First-principles data

Crystal  Space group  Case  measured  Functional  Remark  Top optical phonon [cm⁻¹]
orthorhombic ordered Ba₀.₅Sr₀.₅ZrO₃  Amm2  -  -  rigid-ion Morse (force field)  doubtful; without LO-TO splitting  871
monoclinic ordered GeS₀.₅Te₀.₅  Pm  [001], [010] shear strain component = +1.5%  -  PBEsol  without LO-TO splitting  243
SiGe  Cm  +0.8% biaxial strain in the (010) plane  Si0.5Ge0.5 (diamond-type random alloy, Fd-3m): highest zone-centre phonon = 490 cm⁻¹ (film, 300 K, Raman scattering)  Tersoff (force field)  without LO-TO splitting  504
orthorhombic CaF₂  Pnnm  -  CaF2 (fluorite, Fm-3m): highest zone-centre phonon = 320 cm⁻¹ (Raman spectroscopy)  PBEsol  without LO-TO splitting  429
monoclinic AuCuO₂Rb₂  C2/m  -  -  PBEsol  without LO-TO splitting  607
Ac2ZnSn  Fm-3m  -0.5% biaxial strain in the (001) plane  -  PBEsol  without LO-TO splitting  116
cubic Laves phase Al₂Sc  -  at 10 gigapascals  -  PBEsol  without LO-TO splitting  544
zinc-blende AsGa  -  -  highest zone-centre phonon = 269 cm⁻¹ (far-infrared ellipsometry)  GFN1-xTB (tight binding)  without LO-TO splitting  213
orthorhombic AgCa₂Sn  Amm2  -  -  PET-OMAD-S (machine-learned potential)  without LO-TO splitting  197
hexagonal MoN₂Ta  P6̄m2  -  -  PET-OMat-S (machine-learned potential)  without LO-TO splitting  541
wurtz-stannite CdLi₂S₄Sn  -  biaxially strained by +3.6% in the (001) plane, cell otherwise fixed  -  r²SCAN  without LO-TO splitting  363
tetragonal AlBN₂  P4̄m2  +2% isotropic strain within the (110) plane  -  PBEsol  without LO-TO splitting  923
hexagonal CrSi₂  P6₄22  -  highest zone-centre phonon = 456 cm⁻¹ (single crystal, 295 K, circularly polarised Raman)  r²SCAN  without LO-TO splitting  492
wurtzite BrLi  P6₃mc  uniaxial [11̄00] strain of -4.5%, laterally clamped  BrLi (Fm-3m): highest zone-centre phonon = 171 cm⁻¹ (film, 295 K, far-infrared transmission minimum)  PBEsol  without LO-TO splitting  359
ceria (CeO2)  Fm-3m  -  highest zone-centre phonon = 465 cm⁻¹ (fluorite)  PBEsol  without LO-TO splitting  435
rhombohedral Ba₂ClP  R3̄m  uniaxial strain ∥ [11̄00]: +1.5%  -  LDA  without LO-TO splitting  220